First-principles data

SevenNet-l3i5 (machine-learned potential) run on BiGaO3 (R3c) finished: relative energy E_rel (reference: Pm-3m structure) = -186.2 meV/atom
PBE+U run on Cs3GdCl6 (Fm-3m) finished: length of lattice vector a = 11.93 Å
PBEsol run on MgSiN2 (P3m1), at 12 GPa finished: V/N = 10 Å3/atom
PBEsol run on 19H-SiC (P3m1), +3% uniaxial strain along [0001] finished: V/N = 11 Å3/atom; vs experimental value: unstrained SiC (P3m1): volume = 10.34 Å³/atom (diffraction)
PBE run on MoSi3C4 (Cm), -3% uniaxial strain along [001] finished: d_max from C to its first coordination shell = 2.123 Å, average Poisson strain = 0.742 %
PBEsol run on Ge3Si3N8 (R3), -1% biaxial strain in the (10-10) plane finished: V/N = 10 Å3/atom
PET-MAD-S 1.6 (machine-learned potential) run on Ti2NbN3 (C2/m) (remark: without LO-TO splitting) finished: top zone-centre optical mode = 603 cm-1
PBEsol run on Ti2NbVO8 (Cmm2), at 6 GPa finished: DOS within ~0.4 eV of EF = 0.390 states/eV per atom, spin polarisation near the Fermi level = 72.26 %, maximum site-projected spin moment = 1.113 μ_B
r2SCAN run on SnSi3C2Ge2 (Cmm2) finished: formation enthalpy = 0.4 eV atom⁻¹
PBE run on Al2SbAs (P3m1) (remark: doubtful: the gap is so narrow that the bands may be inverted) finished: electron band mass = 0.09 m_e
HSE06@PBE run on K6TaNbO16 (C2), -3% biaxial strain in the (001) plane, other dimensions held finished: calculated band gap = 5.3 eV
PBE+U run on Rb2VW3O12 (Cm) finished: V/N = 15 Å3/atom
PET-OMAD-S (machine-learned potential) run on Ga4N3P (P-43m) finished: formation enthalpy = -0.4 eV atom⁻¹
HSE06 run on SnSiGe (Cm), +1.6% biaxial strain in the (100) plane, other dimensions held finished: calculated band gap = 0.4 eV
revTPSS run on PtSb4 (Ccce) finished: V/N = 25 Å3/atom
r2SCAN run on AlCu (Pm-3m) finished: DOS within ~0.2 eV of EF = 0.313 states/eV per atom, ⟨vF⟩ = 9.155 10⁵ m/s
PBEsol run on Pb2AlNbO6 (Pmm2) finished: formation enthalpy = -2.2 eV atom⁻¹
PET-OMat-S+D3(BJ) (machine-learned potential) run on In2BPAs2 (I-4m2) (remark: without LO-TO splitting) finished: top zone-centre optical mode = 538 cm-1
PET-OMat-S (machine-learned potential) run on TlSe-type InGaSe2 finished: V/N = 27 Å3/atom
PBEsol run on CuAu-ordered InGaSb2, +5.4% shear strain between [110] and [001] finished: wavenumber of the lowest-lying optical phonon at the Brillouin zone centre (negative if imaginary) = 41.01 cm-1
PBE+D3(BJ) run on Hf2ZrSSe5 (P3m1), +1% biaxial strain in the (0001) plane finished: length of lattice vector a = 3.743 Å, c-axis length = 17.96 Å, crystal density = 6.668 g cm⁻³, average distance from each atom to its closest neighbor = 2.651 Å, min. Se–1NN distance = 2.672 Å, d_max from Se to its first coordination shell = 2.704 Å
MACE-MPA-0 (machine-learned potential) run on TiZr2O6 (Immm) finished: formation enthalpy = -3.3 eV atom⁻¹
SevenNet-0 (machine-learned potential) run on FeVO4 (iron orthovanadate) (Cmmm) finished: wavenumber of the lowest-lying optical phonon at the Brillouin zone centre (negative if imaginary) = -228.0 cm-1
PBEsol run on YbH2 (ytterbium(II) hydride) (Pnma), +1% uniaxial strain along [100] (remark: doubtful) finished: length of lattice vector a = 5.683 Å, lattice parameter b = 3.470 Å; vs experimental value: YbH2 (Pnma): a = 5.871, b = 3.561, c = 6.763 Å (diffraction, on the paper's own axes)
PBE run on RuCu3 (Fm-3m) finished: wavenumber of the lowest-lying optical phonon at the Brillouin zone centre (negative if imaginary) = 158.5 cm-1
PET-OMAD-S (machine-learned potential) run on SnCd3Se2Te2 (C2/m) finished: V/N = 26 Å3/atom
r2SCAN run on Li3Ag3Sn2 (R3m), -1% uniaxial strain along [1-100] finished: V/N = 18 Å3/atom
rSCAN run on SiGe (Ama2), +1.5% shear strain between [001] and [010] finished: E(ε) − E(0) = 1.132 meV/atom, shear stress = 1.133 GPa
HSE06 run on HfZrSe4, freestanding sheet, +3% uniaxial strain along a shortest lattice vector finished: calculated band gap = 1.1 eV
r2SCAN run on CaTiAsBr (Pmm2) (remark: doubtful: it includes the strain energy of another functional's geometry) finished: formation enthalpy = -1.1 eV atom⁻¹
LDA run on GeSe (germanium(II) selenide), freestanding sheet, +1.5% biaxial strain in its plane finished: ionization potential = 5.1 eV
PBEsol run on TiGe2O6 (C222), at 2.5 GPa finished: d_max from Ti to its first coordination shell = 1.788 Å, volume strain εV = -2.776 %